Simulation summary

hexagonal Ir<sub>3</sub>PrB<sub>2</sub> (P6/mmm) | PBEsol | shear modulus: 91 GPa | Young's modulus: 244 GPa
rhombohedral Al<sub>8</sub>GdSr<sub>3</sub> (R3m) | r2SCAN+rVV10 | shear modulus: 46 GPa | Young's modulus: 110 GPa
rhombohedral ordered Mg<sub>0.8</sub>Zn<sub>0.2</sub>Se (R3m) | r2SCAN+rVV10 | shear modulus: 19 GPa | Young's modulus: 50 GPa
monoclinic SnBaO<sub>2</sub> (P2<sub>1</sub>/c) | r2SCAN | shear modulus: 25 GPa | Young's modulus: 66 GPa
tetragonal IrBaSi (P4/nmm) | r2SCAN+rVV10 | shear modulus: 25 GPa | Young's modulus: 62 GPa
orthorhombic AuSi (Cmcm) | r2SCAN | shear modulus: 29 GPa | Young's modulus: 76 GPa
β-ZnC<sub>2</sub>O<sub>4</sub> | r2SCAN+rVV10 | shear modulus: 40 GPa | Young's modulus: 98 GPa
TiCoNi2 (Amm2) | PBEsol | shear modulus: 107 GPa | Young's modulus: 275 GPa
tetragonal Pt<sub>4</sub>Sr<sub>2</sub>P<sub>3</sub> (I-4m2) | r2SCAN | shear modulus: 36 GPa | Young's modulus: 99 GPa
tetragonal NbCrO<sub>4</sub> (I4<sub>1</sub>md) | r2SCAN | shear modulus: 107 GPa | Young's modulus: 278 GPa [lab value: NbCrO4 (alloy, P42/mnm): shear modulus = 100 GPa, Young's modulus = 253 GPa]
rhombohedral Cd<sub>2</sub>GeO<sub>4</sub> (R-3) | r2SCAN | shear modulus: 15 GPa | Young's modulus: 40 GPa
rhombohedral GaIr<sub>3</sub>Tb<sub>2</sub> (R-3m) | r2SCAN | shear modulus: 67 GPa | Young's modulus: 180 GPa
tetragonal MgKSb (P4/nmm) | PBEsol | shear modulus: 15 GPa | Young's modulus: 38 GPa
tetragonal Al<sub>2</sub>ZnZr (P4/mmm) | r2SCAN | shear modulus: 86 GPa | Young's modulus: 205 GPa
Cd5TeS4 (I-4m2) | r2SCAN | shear modulus: 16 GPa | Young's modulus: 44 GPa
orthorhombic In<sub>3</sub>GeO<sub>6</sub> (Cmc2<sub>1</sub>) | r2SCAN | shear modulus: 46 GPa | Young's modulus: 125 GPa